Calculations on Hg7Sn in #225 with HSE12 yield a mean atomic volume of 25.2 Å3/atom.
With r²SCAN+SOC, we obtain for Mo3NbTa2 in #35 a mean atomic volume of 16.7 Å3/atom.
With HISS+SOC, we obtain for Ba2RhPd in R3m a mean atomic volume of 38.3 Å3/atom.
With vdW-DF3-opt1, we obtain for AsBaBrMg in #129 (under biaxial strain of +2% in the (110) plane) a mean atomic volume of 29.3 Å3/atom.
With r²SCAN+D3(BJ), we obtain for Pt2S3Se3Ti in #156 a mean atomic volume of 20.6 Å3/atom.
With DFT-r2SCAN, we obtain for SnTaTi2 in #63 a mean atomic volume of 17.9 Å3/atom.
With AM05, we obtain for orthorhombic tridymite (O2Si) in #20 a mean atomic volume of 13.9 Å3/atom. Measurements on it find a volume of 15.08 Å³/atom (diffraction).
Calculations on C3Si2Zr in #119 with DFT-r2SCAN yield a mean atomic volume of 12.3 Å3/atom.
Calculations on FeSc in #221 with PET-OMat-S (machine-learned potential) yield a mean atomic volume of 15.1 Å3/atom.
Calculations on NiPd2Sn in #123 with DFT-r2SCAN yield a mean atomic volume of 15.0 Å3/atom.
Calculations on Nb2O6Sr in #162 with PET-OMat-S+D3(BJ) (machine-learned potential) yield a mean atomic volume of 14.6 Å3/atom. Experiment gives Nb2O6Sr (P21/c) a volume of 13.18 Å³/atom (diffraction).
With DFT-PBEsol, we obtain for CdHg2Se6Zn3 in #1 a mean atomic volume of 25.3 Å3/atom.
Calculations on LaWN3 in Pmc21 with DFT-r2SCAN yield a mean atomic volume of 13.1 Å3/atom.
Calculations on ordered Mg0.75Cd0.25O in #65 (under 15 GPa) with PET-OMat-S (machine-learned potential) yield a mean atomic volume of 9.8 Å3/atom.
With BEEF-vdW, we obtain for CuLa2Pd in #225 a mean atomic volume of 25.4 Å3/atom.
Calculations on TiFeTe in F-43m with BLYP yield a mean atomic volume of 17.9 Å3/atom.